DFT results

- zinc-blende ZnSe (F-43m): PBEsol+D3(BJ) G_H 28.93 GPa, aggregate Young's modulus Y (VRH) 76.39 GPa, elastic stiffness coefficient c11 94.17 GPa, elastic stiffness coefficient c12 59.07 GPa, elastic stiffness coefficient c44 40.44 GPa; vs experiment: shear modulus = 29.1 GPa, Young's modulus = 70 GPa (polycrystal, CVD), C11 = 80.96 GPa (single crystal), C12 = 48.81 GPa (cubic, single crystal, 298 K, constant E), C44 = 44.05 GPa (cubic, single crystal, 298 K, constant E)
- HfZrSnS6 (P3m1, #156): HSE06@PBE theoretical direct band gap 2.506 eV